crystal  symmetry  system  experiment  theory  result
LiScPb  P6₃/mmc, #194  -  -  r2SCAN  density ρ 6.88 g/cm³; atomisation energy per atom 3.35 eV/atom; DOS at E_F 0.282 per eV per atom
NaFe₄Sb₁₂ skutterudite  -  -  -  r2SCAN  V/N 23.1 Å³ per atom
K₂NaAs₇  Cc, #9  -  -  r2SCAN  magnetization M 0.00 Bohr magnetons per atom
CsAu₂TaS₄  P2, #3  -  -  r2SCAN  magnetization M 0.00 Bohr magnetons per atom
Li₂MgGeO₄  Pmn2₁, #31  start: r²SCAN  band gap = 5.47 eV (orthorhombic Pmn2_1, powder, 300 K, diffuse reflectance spectroscopy)  G0W0 from r2SCAN  lowest direct E_g^QP (G0W0 from r2SCAN) 7.21 eV; ΔE_g (direct minus fundamental, G0W0 from r²SCAN) 0.00 eV
RbAuSe2  P4/mbm  -  -  HSEsol  ΔH_f -0.65 eV/atom
CaNi(CN)2  R-3m  -  -  r2SCAN  V/N 16.2 Å³ per atom
CaMnO3  R-3c  -  -  r2SCAN  density ρ 4.63 g/cm³; ΔE vs. competing phases 13 meV atom⁻¹; atomisation energy per atom 5.38 eV/atom